Computed values

formula	symmetry	case	method	remark	result	measured
Mg2SnTiO6	Pmm2	-	DFT (PBEsol)	-	calculated band-gap energy 2.34 eV	-
spinel manganese(IV) oxide	-	-	CHGNet 0.3.0 (machine-learned potential)	not the ground state	Hill-averaged shear modulus GH 38.79 GPa; Hill-averaged Young's modulus 97.22 GPa; C11 101.1 GPa; C12 47.96 GPa; C44 49.96 GPa; Poisson's ratio (Voigt–Reuss–Hill average) 0.253	-
Ca2SeTe	P-6m2	-	r2SCAN meta-GGA	-	atomic volume 29.7 Å3/atom	-
monoclinic LaTaO4	P21/c	-0.75% uniaxial strain along [100]	DFT (PBEsol)	-	unit cell dimension a 7.570 angstrom; lattice constant b 5.540 angstrom; c-axis length 7.793 angstrom; D_calc 7.944 g/cc; average nearest-neighbor distance ⟨dNN⟩ 2.027 angstrom; shortest O nearest-neighbour distance 1.922 angstrom	LaTaO4 (monoclinic P21/c): a = 7.63, b = 5.579, c = 7.822 Å (ceramic, 303 K, powder diffraction, on the paper's own axes)